Simulation summary

Task: estimate the PET-OMAD-S (machine-learned potential) result for Sc$_3$InAl$_2$N$_6$ [No. 156] (at a pressure of 2 GPa).
Answer: average volume per atom 10.3 Å^3/atom

Q: What does PBEsol give for ScCuSTe [Pmm2]?
A: The lowest zone-centre optic mode frequency (negative when imaginary) is 85.95 cm^-1.

Task: estimate the PET-MAD-S 1.6 (machine-learned potential) result for In$_3$PSb$_2$ [No. 139] (at a pressure of 3 GPa).
Answer: average volume per atom 24.5 Å^3/atom

Task: estimate the rev-vdW-DF2 result for GeBi3SbTe7 [P3m1].
Answer: unit-cell parameter a 4.367 angstrom, c lattice constant 24.01 angstrom, density 7.180 g/cm³ and mean nearest-neighbour distance 3.066 angstrom

Q: What does LDA give for a 2D form of TaWS$_4$?
A: The N(E) within ~0.2 eV of E$_F$ is 0.419 states/eV per atom.

Task: estimate the PET-OMAD-S (machine-learned potential) result for Hf3Zr5N8 [P-6m2].
Answer: average volume per atom 11.6 Å^3/atom

Task: estimate the SevenNet-l3i5 (machine-learned potential) result for Ga$_6$SbAs$_5$ [No. 156] (+1.5% (11$\bar{2}$0) biaxial strain).
Answer: average volume per atom 25.2 Å^3/atom

Task: estimate the PBEsol result for Zr$_4$CSb$_4$ [No. 139].
Answer: density 5.335 g/cm³, mean nearest-neighbour distance 2.636 angstrom, unit-cell parameter a 4.555 angstrom, c lattice constant 25.92 angstrom and mean first-shell distance at the Sb site 2.918 angstrom

Q: What does HSE06@PBE give for GaAlS$_3$ [No. 155]?
A: The calculated lowest direct band-gap energy E$_{dir}$ is 2.446 eV.

Q: What does AM05 give for NaCl-type tin monosulfide?
A: The G$_{Hill}$ is 33.63 GPa, the modulus of elasticity (Hill average) is 85.06 GPa, the elastic tensor component C$_{11}$ is 151.5 GPa, the elastic tensor component C$_{12}$ is 14.62 GPa, the elastic tensor component C$_{44}$ is 19.98 GPa and the Voigt-Reuss-Hill Poisson ratio ν$_{VRH}$ is 0.265.
Measurements on SnS (Pnma) find a shear modulus of 23.11 GPa (polycrystal, 97% dense, ultrasonic speeds), a Young's modulus of 39.6 GPa (ultrasonic pulse echo) and a Poisson's ratio of 0.251 (polycrystal, 97% dense, ultrasonic longitudinal and transverse speeds).

Q: What does PBE give for Mg$_2$CrB$_6$ [No. 191]?
A: The electron spin polarization in an energy window around E$_F$ is 52.11 % and the largest atomic spin magnetic moment is 1.420 μB.

Task: estimate the PBE result for a 2D form of LuLaTe$_6$.
Answer: N(E) within ~0.2 eV of E$_F$ 0.290 states/eV per atom

Q: What does PBE+D3 give for MgZnO2 [C2/m] (-1.2% uniaxial strain along [100])?
A: The m$_e$* is 0.27 m_e.

Task: estimate the optB86b-vdW result for CdZn$_2$O$_3$ [No. 156] (remark: doubtful: it includes the strain energy of another functional's geometry).
Answer: formation enthalpy -1.39 eV per atom

Task: estimate the r2SCAN result for ZrWGe2 [P-6m2].
Answer: N(E) within ~0.2 eV of E$_F$ 0.859 states/eV per atom and mean Fermi speed 3.913 10⁵ m/s

Q: What does PBEsol give for Zn2SSe [P3m1] (+1% uniaxial strain along [0001], other dimensions held)?
A: The m$_e$* is 0.13 m_e.

Task: estimate the PBEsol result for AgPd$_6$AuSn$_4$ [No. 12] (-2% (001) biaxial strain).
Answer: distance from Ag to its farthest first-shell neighbor 3.216 angstrom and lattice strain Δd/d$_0$ of the (001) planes 3.366 %

Q: What does PBE give for Ge3SiO8 [Pmm2]?
A: The total-energy difference E − E(ordered Immm) is 3.574 meV/atom.

Q: What does LDA give for Mg$_3$Al$_2$N$_4$ [No. 15] (+2.4% strain along [100], no Poisson relaxation)?
A: The directional harmonic mean hole mass ⟨1/m$_h$*⟩⁻¹ is 1.882 m_e.

Task: estimate the PBE result for NbP (niobium phosphide) [No. 109] (uniaxial strain ε = -1.5% along [001]).
Answer: mean lateral strain ε$_{lat}$ 0.427 %

Task: estimate the PET-OMat-S (machine-learned potential) result for ScTaH2 [Pmmm].
Answer: lowest zone-centre optic mode frequency (negative when imaginary) 130.5 cm^-1

Task: estimate the PBE result for ScAlGa$_2$N$_4$ [No. 160].
Answer: directional harmonic mean hole mass ⟨1/m$_h$*⟩⁻¹ 0.685 m_e

Q: What does GW (G₀W₀@PBE) give for zinc-blende ZnO (-2% (111) biaxial strain)?
A: The calculated E$_{gap}$ is 1.69 eV.
In experiments on unstrained ZnO (zinc blende, F-43m), the band gap is 3.27 eV.

Q: What does PBE give for PbSb$_2$O$_6$ (lead metaantimonate) [No. 166] (remark: doubtful)?
A: The directional harmonic mean hole mass ⟨1/m$_h$*⟩⁻¹ is 2.720 m_e.